We ran HSEsol on a sheet of Sc2BiSbTe6 (Cm) (2 layers) and found that its calculated band gap is 1.12 eV. We ran DFT-HSE06 on a (100)-oriented slab of Co2CaP2 (about 8 Å thick, orientation given in the ordered crystal's axes, with magnesium in place of the outermost calcium) and found that its calculated band gap is 0.00 eV. We ran HISS on the Ga2In2STe3 (11-20) surface (No. 160) (6.2 Å thick film) and found that its calculated band gap is 0.86 eV. We ran HSEsol on the InNi2Mg (10-10) surface (No. 194) (7.4 Å thick film) and found that its calculated band gap is 0.00 eV. We ran DFT-HSE06 on the FeScGe (100) surface (No. 139) (7.8 Å thick film) and found that its calculated band gap is 0.00 eV. We ran evGW0@r2SCAN on the AlSrSiH (11-20) surface (No. 156) (4.2 Å thick film) and found that its calculated band gap is 2.05 eV. In experiments on bulk AlSrSiH (P3m1), the band gap is 0.63 eV (powder, optical absorption). We ran HSE03 on the GaNiV (11-20) surface (No. 187) (10.1 Å thick film) and found that its calculated band gap is 0.00 eV. When a (100)-oriented slab of Sc5GeS5 (about 11 Å thick, orientation given in the ordered crystal's axes, with yttrium in place of the outermost scandium) is calculated with DFT-HSE06, the calculated band gap is 0.00 eV. We ran DFT-PBEsol on Ta6Hf2Si3Ge (No. 5) and found that its calculated band gap is 0.00 eV. We ran DFT-HSE06 on the (100) surface of Mg2LaPd2 (I4/mmm) (10.3 Å film) and found that its calculated band gap is 0.00 eV. We ran DFT-PBEsol on the AgAu4Mn (110) surface (No. 123) (9.5 Å thick film) (remark: not the ground state) and found that its calculated band gap is 0.00 eV. We ran DFT-HSE06 on IrHf4As (No. 124) and found that its calculated band gap is 0.00 eV.